Simulation summary

Task: estimate the PBEsol+DMFT at 600 K, paramagnetic result for Lu2V2O7 (P-1) (double counting: following, bands: pbesol, kelvin: 600) (remark: probably too wide).
Answer: E_g (DMFT, paramagnetic) 1.47 eV

Task: estimate the PBEsol+DMFT at 600 K, paramagnetic result for Fe5(PO4)4 (P-1) (double counting: following, bands: pbesol, kelvin: 600) (remark: probably too wide).
Answer: E_g (DMFT, paramagnetic) 4.6 eV

Q: What does PBEsol+DMFT at 600 K, paramagnetic give for Mn2CrSbO6 (R3) (double counting: following, bands: pbesol, kelvin: 600)?
A: The E_g (DMFT, paramagnetic) is 2.59 eV, the largest screened local moment along one axis from paramagnetic DMFT is 4.85 μ_B and the maximum DMFT instantaneous local moment √⟨m_z²⟩ is 4.86 μ_B.

Q: What does PBEsol+DMFT at 600 K, paramagnetic give for Fe3O4 (Cmcm) (remark: probably too wide)?
A: The E_g (DMFT, paramagnetic) is 3.9 eV.

Q: What does r2SCAN+DMFT at 600 K, paramagnetic give for Cu2VO5 (P21/c) (double counting: following, bands: r2scan, kelvin: 600)?
A: The E_g (DMFT, paramagnetic) is 0.0 eV, the largest screened local moment along one axis from paramagnetic DMFT is 0.60 μ_B and the maximum DMFT instantaneous local moment √⟨m_z²⟩ is 0.91 μ_B.

Task: estimate the r2SCAN+DMFT at 600 K, paramagnetic result for CaMo2O4 (Fd-3m) (double counting: following, bands: r2scan, kelvin: 600).
Answer: E_g (DMFT, paramagnetic) 1.33 eV, largest screened local moment along one axis from paramagnetic DMFT 2.70 μ_B and maximum DMFT instantaneous local moment √⟨m_z²⟩ 2.87 μ_B

In the lab, Li2RuO3 (monoclinic dimerized honeycomb (valence bond crystal), P21/m) shows a band gap of 0.11 eV (single crystal, 300 K, infrared reflectance with Tauc-Lorentz fit).
Task: estimate the r2SCAN+DMFT at 600 K, paramagnetic result for Li2RuO3 (P21/m) (double counting: following, bands: r2scan, kelvin: 600).
Answer: E_g (DMFT, paramagnetic) 0.0 eV, largest screened local moment along one axis from paramagnetic DMFT 0.58 μ_B and maximum DMFT instantaneous local moment √⟨m_z²⟩ 1.59 μ_B

Q: What does r2SCAN+DMFT at 600 K, paramagnetic give for Ca2VO3 (Immm) (double counting: following, bands: r2scan, kelvin: 600)?
A: The E_g (DMFT, paramagnetic) is 0.0 eV, the largest screened local moment along one axis from paramagnetic DMFT is 1.88 μ_B and the maximum DMFT instantaneous local moment √⟨m_z²⟩ is 2.30 μ_B.

Q: What does PBEsol+DMFT at 600 K, paramagnetic give for Mn5O8 (C2/m) (remark: probably too wide)?
A: The E_g (DMFT, paramagnetic) is 2.52 eV.

Q: What does r2SCAN+DMFT at 600 K, paramagnetic give for HfV3O9 (C2) (double counting: following, bands: r2scan, kelvin: 600)?
A: The E_g (DMFT, paramagnetic) is 1.3 eV, the largest screened local moment along one axis from paramagnetic DMFT is 0.97 μ_B and the maximum DMFT instantaneous local moment √⟨m_z²⟩ is 1.59 μ_B.

Q: What does PBEsol+DMFT at 600 K, paramagnetic give for Fe9O10 (P-1) (remark: probably too wide)?
A: The E_g (DMFT, paramagnetic) is 3.3 eV.